{"formula": "Mo2Se3Te", "sg": "P-6m2, No. 187", "case": "P3m1 configuration, 15% heteroatomic pairs", "xc": "r2SCAN+D3(BJ)", "atomic volume [A^3/atom]": 21.6}
{"formula": "Ba2RuSnO6", "sg": "Fm-3m, No. 225", "case": "at a pressure of 6 GPa", "xc": "r2SCAN meta-GGA", "atomic volume [A^3/atom]": 13.1}
{"formula": "CoPt", "sg": "Pm-3m, No. 221", "case": "with the lattice vectors of CoFe", "xc": "EAM (force field)", "remark": "without LO-TO splitting", "ω_max(Γ) [cm⁻¹]": 267}
{"formula": "Ti3Nb2N5", "sg": "R-3m, No. 166", "xc": "GGA-PBEsol", "remark": "doubtful: it includes the strain energy of another functional's geometry", "ΔEf [eV per atom]": -1.87}
{"formula": "chlorargyrite (AgCl)", "xc": "DFT-LDA", "remark": "without LO-TO splitting", "ω_max(Γ) [cm⁻¹]": 143, "measured": "highest zone-centre phonon = 105 cm⁻¹ (290 K, far-infrared reflection)"}
{"formula": "Ga6P5As", "sg": "P3m1, No. 156", "case": "[0001], [1-100] shear strain component = +4.5%", "xc": "PET-MAD-S 1.6 (machine-learned potential)", "energy relative to the unstrained structure [meV atom⁻¹]": 5.378, "tangential stress [GPa]": 1.841}
{"formula": "SnO", "sg": "P63mc, No. 186", "xc": "DFT-LDA", "calculated lowest direct band-gap energy E_dir [eV]": 1.081, "measured": "SnO (P4/nmm): smallest direct gap = 2.5 eV"}
{"formula": "Li2GeMoO6", "sg": "R-3", "case": "at 6 GPa", "xc": "HSE06@PBE", "calculated bandgap [eV]": 4.14}
{"formula": "MoCoAl10", "sg": "R-3, No. 148", "case": "(0001) biaxial strain, ε = +0.8%", "xc": "DFT-LDA", "density of states within about 0.4 eV of the Fermi energy [states/eV per atom]": 0.478, "energy relative to the unstrained structure [meV atom⁻¹]": 1.043, "average of the two in-plane principal stresses (tension taken as positive) [GPa]": 1.489}
{"formula": "BaCaZr2O6", "sg": "Pmm2, No. 25", "xc": "SevenNet-l3i5 (machine-learned potential)", "lowest optical-branch frequency at the BZ center (negative for an imaginary mode) [cm⁻¹]": 84.60}
{"formula": "NbTiV2Si4", "sg": "Pmmm, No. 47", "case": "(010) biaxial strain, ε = -2%", "xc": "GGA-PBEsol", "longest Nb bond length in the first coordination shell [Å]": 2.905, "out-of-plane strain normal to (010) [%]": 2.253}
{"formula": "Ga4TeSe3", "sg": "P2/m", "case": "+3% biaxial strain in the (001) plane", "xc": "PET-MAD-S 1.6+D3(BJ) (machine-learned potential)", "energy relative to the unstrained structure [meV atom⁻¹]": 14.77, "average of the two in-plane principal stresses (tension taken as positive) [GPa]": 2.894}
{"formula": "NiCu2Al", "sg": "Cmmm, No. 65", "xc": "GGA-PBE", "density of states within about 0.2 eV of the Fermi energy [states/eV per atom]": 0.516, "Fermi-surface average of vF [10⁵ m/s]": 4.715}
{"formula": "BaSrHfTiO6", "sg": "P4/nmm, No. 129", "case": "(001) plane strained biaxially by -2.25%, remaining dimensions unchanged", "xc": "r2SCAN meta-GGA", "calculated lowest direct band-gap energy E_dir [eV]": 2.337}
{"formula": "Janus SnSSe", "sg": "P3m1", "xc": "GW (G₀W₀@PBE)", "calculated bandgap [eV]": 1.29, "measured": "SnSSe (alloy, P-3m1): band gap = 1.59 eV (nanostructure, diffuse reflectance)"}
{"formula": "Cs3ZnCl5", "sg": "I4/mcm, No. 140", "case": "uniaxial strain ε = +3% along [110]", "xc": "HSE06@PBE", "calculated lowest direct band-gap energy E_dir [eV]": 5.828}